Computed values

| crystal | symmetry | system | functional | remark | result | experiment |
|---|---|---|---|---|---|---|
| HgBaKSb | F-43m, #216 | - | r2SCAN | - | atomic volume 36 Å³/atom | - |
| GaSnNaF6 | P312, #149 | - | PET-MAD-S 1.6 (machine-learned potential) | - | frequency of the lowest Γ-point optical mode (negative values denote imaginary frequencies) -31.63 cm-1 | - |
| PtRh2ScB | P4/mmm, #123 | - | MS0 | - | calculated band gap 0.0 eV | - |
| Al2MgGeN4 | I-42m, #121 | - | r2SCAN | - | atomic volume 11 Å³/atom | - |
| TlPt5 | Cmmm, #65 | - | LDA | doubtful: it includes the strain energy of another functional's geometry | formation energy from the elements 0.0 eV/atom | - |
| SnAlZn2Ba | Fmm2, #42 | - | optB88-vdW | - | DOS within ~0.4 eV of EF 0.348 states/eV per atom | - |
| β-gallium monoselenide | P6_3/mmc, #194 | under 1 GPa | vdW-DF2 | doubtful: the gap is so narrow that the bands may be crossed or inverted | calculated minimum direct band gap 0.069 eV | GaSe (P63/mmc) at ambient pressure: smallest direct gap 1.97 eV (powder, diffuse reflectance) |
| Mn2MgP2 | P-3m1, #164 | - | PET-OMat-S (machine-learned potential) | without LO-TO splitting | maximum zone-center phonon frequency (no LO-TO splitting) 369 cm-1 | - |
| Al6Ge5 | R-3c, #167 | - | evGW0@r2SCAN | - | calculated band gap 0.7 eV | - |
| Sr4YSc7O16 | Pm | at 2 GPa | r2SCAN | - | frequency of the lowest Γ-point optical mode (negative values denote imaginary frequencies) 91.76 cm-1; direction-averaged optical dielectric constant 4.153; isotropically averaged refractive index n(λ → ∞) 2.038 | - |
| Mo2V3 | R-3m, #166 | - | r2SCAN | - | a 4.240 Å; c-axis lattice parameter 13.60 Å; crystal density 8.109 g/cc; mean nearest-neighbor separation 2.595 Å; shortest V nearest-neighbour distance 2.589 Å; maximum first-shell bond length around vanadium 3.052 Å | - |
| YHOSe | P21/m | -3% biaxial strain in the (001) plane | PBEsol | without LO-TO splitting | maximum zone-center phonon frequency (no LO-TO splitting) 3455 cm-1 | - |
| cubic magnesium fluorozirconate | - | - | mBEEF | - | formation energy from the elements -4.0 eV/atom | - |
| SiC2P4 | Pn-3m, #224 | - | PET-MAD-S 1.6 (machine-learned potential) | - | formation energy from the elements 1.4 eV/atom | - |
| PbVO2 | R-3m, #166 | +3% strain along [1-100], no Poisson relaxation | CHGNet 0.3.0 (machine-learned potential) | without LO-TO splitting | maximum zone-center phonon frequency (no LO-TO splitting) 503 cm-1 | - |
| Nb6Cu3Ag | Amm2 | -2.25% biaxial strain in the (010) plane | rev-vdW-DF2 | - | DOS within ~0.2 eV of EF 0.591 states/eV per atom | - |
| GaBNAs | Amm2 | on the lattice of AlBNAs | sX-LDA | - | calculated minimum direct band gap 2.197 eV | - |
| NiFe3 | P6_3/mmc, #194 | - | PBEsol+DMFT | not the ground state | largest long-lived d-shell local moment in the paramagnetic state 1.803 μB; largest instantaneous d-electron local moment 2.406 μB; quasi-particle mass in units of the bare band mass 4.115 | - |
| ordered Na0.5Li1.5Te | P-4m2, #115 | - | r2SCAN | doubtful | average electron effective mass 0.39 m0 | - |
| ordered PbGe0.5Si3.5 | R3m, #160 | - | PBEsol+SOC | doubtful: it includes the strain energy of another functional's geometry | formation energy from the elements 0.3 eV/atom | - |
| KMgBN2 | I-4m2 | - | HSE06 | - | calculated band gap 2.3 eV | - |
| RhKTe2 | R-3m, #166 | - | PBEsol | - | Hill shear modulus 23.50 GPa; Hill Young's modulus EH 60.02 GPa; stiffness matrix element C11 103.9 GPa; stiffness matrix element C12 32.64 GPa; stiffness matrix element C13 26.80 GPa | - |
| ordered AlP0.5Sb0.5 | R3m, #160 | under 1 GPa | PBEsol | - | atomic volume 24 Å³/atom | - |
| ScCsGeBr3Cl3 | P1, #1 | - | LDA | doubtful: it includes the strain energy of another functional's geometry | formation energy from the elements -1.7 eV/atom | - |